crystal & symmetry & system & method & remark & result & experiment \\
\hline
ScNb$_{3}$ & No. 194 & - & r2SCAN & - & volume 19.8 Å³/atom & - \\
Ba$_{2}$InO$_{4}$ & No. 139 & - & PBEsol & - & lowest optical phonon at the zone centre (negative if imaginary) 75.61 cm⁻¹ & - \\
In4Al2PAs5 & P3m1 & - & PBEsol+D3(BJ) & - & formation energy -0.19 eV/atom & - \\
Y$_{2}$Ni$_{2}$GeSi & No. 187 & - & HSE06 & doubtful: it includes the strain energy of another functional's geometry & formation energy -0.81 eV/atom & - \\
HfFeIrIn & F-43m & - & PBEsol & - & formation energy -0.40 eV/atom & - \\
Ba2LaRuO6 & R-3, No. 148 & (0001) plane strained biaxially by -1.5% & HLE17 & not the ground state & largest spin moment on one atom 2.120 μB & unstrained Ba2LaRuO6 (P-1): ordered moment = 1.96 μB (powder, for Ru, neutron diffraction) \\
MgZnGe2O6 & C2/c & - & PBEsol & - & bulk modulus 103 GPa & - \\
ZrPt2S2Se4 & C2/m & - & rev-vdW-DF2 & - & electron effective mass 0.81 m_e & - \\
PbCdSSe & No. 160 & - & r2SCAN & - & hole mass (harmonic mean over directions) 0.509 m_e & - \\
double perovskite Ba$_{2}$MgWO$_{6}$ & No. 225 & - & r2SCAN & - & formation energy -3.05 eV/atom & - \\
Co$_{2}$AlSi & No. 225 & (110) in-plane biaxial strain of +0.8% & TPSS & - & magnetic moment 0.29 μB/atom & - \\
HfTi2S6 & P-31m & -1.5% biaxial strain in the (0001) plane & r²SCAN+D3(BJ) & - & lattice constant a 5.944 Å; lattice constant c 5.795 Å; density 4.369 g/cm³; mean distance to the nearest neighbour 2.429 Å; shortest distance from S to its first shell of neighbours 2.420 Å; longest distance from S to its first shell of neighbours 2.502 Å & - \\
SrMgIrGa & No. 160 & - & LDA & - & density of states within about 0.2 eV of the Fermi level 0.573 states/eV per atom & - \\
Rb$_{5}$AgO$_{2}$Te & No. 123 & - & HSE06 & - & theoretical band gap 2.39 eV & - \\
CdRuNiPb & F-43m & - & HSE06 & - & volume 16.3 Å³/atom & - \\
Sc$_{2}$AlInO$_{6}$ & No. 14 & - & HSE06 & - & volume 10.5 Å³/atom & - \\
CdAlSbS & No. 160 & - & PET-OMAD-S (machine-learned potential) & - & elastic constant C44 17.54 GPa; Poisson's ratio (Hill average) 0.323; longitudinal speed of sound in a polycrystal 4.202 km/s; transverse speed of sound in a polycrystal 2.150 km/s; elastic Debye temperature 239.8 K & - \\
CaPtNiGa$_{2}$ & No. 119 & - & PBEsol & - & resistivity times mean free path, ρλ (in the basal plane) 14.94 10⁻¹⁶ Ω m²; resistivity times mean free path, ρλ (along c) 11.38 10⁻¹⁶ Ω m²; Poisson's ratio (Hill average) 0.337; longitudinal speed of sound in a polycrystal 4.152 km/s; transverse speed of sound in a polycrystal 2.058 km/s; elastic Debye temperature 266.8 K & - \\
Ge$_{5}$SSe$_{3}$Te & No. 107 & - & HISS & - & theoretical band gap 0.60 eV & - \\
Cu$_{2}$ZnSiS$_{2}$Se$_{2}$ & No. 5 & - & DD-RSH-CAM & - & theoretical smallest direct gap 2.575 eV & - \\
InGa$_{3}$P$_{3}$As & No. 160 & -1.5% (0001) biaxial strain, out-of-plane dimension fixed & r2SCAN & - & energy relative to the unstrained cell 6.072 meV/atom; mean in-plane stress, positive in tension -3.025 GPa & - \\
WS & I41md & on the lattice of NbS & PBEsol & - & resistivity times mean free path, ρλ (in the basal plane) 6.871 10⁻¹⁶ Ω m²; resistivity times mean free path, ρλ (along c) 13.63 10⁻¹⁶ Ω m² & - \\
LiRuO$_{3}$ & No. 11 & - & MACE-MPA-0 (machine-learned potential) & doubtful: it relaxed to a cell whose proportions differ from the given one's by over 8% & shear modulus (Hill average) 20.67 GPa; Young's modulus (Hill average) 56.15 GPa; Poisson's ratio (Hill average) 0.358; longitudinal speed of sound in a polycrystal 4.771 km/s; transverse speed of sound in a polycrystal 2.242 km/s; elastic Debye temperature 322.9 K & - \\
Ga$_{2}$Te$_{3}$ & No. 109 & (001) in-plane biaxial strain of -0.75% & r2SCAN & - & lowest optical phonon at the zone centre (negative if imaginary) 34.24 cm⁻¹; mean electronic relative permittivity 7.082; long-wavelength refractive index (mean over directions) 2.661 & - \\
Mo2SSeTe2 & R3m & - & r²SCAN+rVV10 & - & lowest optical phonon at the zone centre (negative if imaginary) 25.92 cm⁻¹ & - \\
In$_{4}$GaAlN$_{6}$ & No. 156 & - & PBEsol & - & bulk modulus 150 GPa & - \\
NiIn$_{2}$ & No. 225 & keeping the AuIn$_{2}$ lattice & HSE06 & - & magnetic moment 0.08 μB/atom & - \\
Pb$_{4}$HgS$_{5}$ & No. 166 & - & LDA & - & theoretical band gap 0.43 eV & - \\
W$_{4}$C$_{2}$SiGe & No. 187 & - & HSE06 & without LO-TO splitting & highest zone-center phonon 648 cm-1 & - \\
Ge$_{2}$PtSe$_{6}$ & No. 12 & - & r²SCAN+rVV10 & - & density 6.627 g/cm³; mean distance to the nearest neighbour 2.506 Å; lattice constant a 13.44 Å; lattice constant b 3.643 Å; lattice constant c 8.685 Å; β of the conventional cell 106.4 ° & - \\
CaHe2ZrF6 & Fm-3m & - & r2SCAN & - & static dielectric constant 5.5 & - \\
CaTiPt2In & I-4m2 & - & r2SCAN & - & volume 20.7 Å³/atom & - \\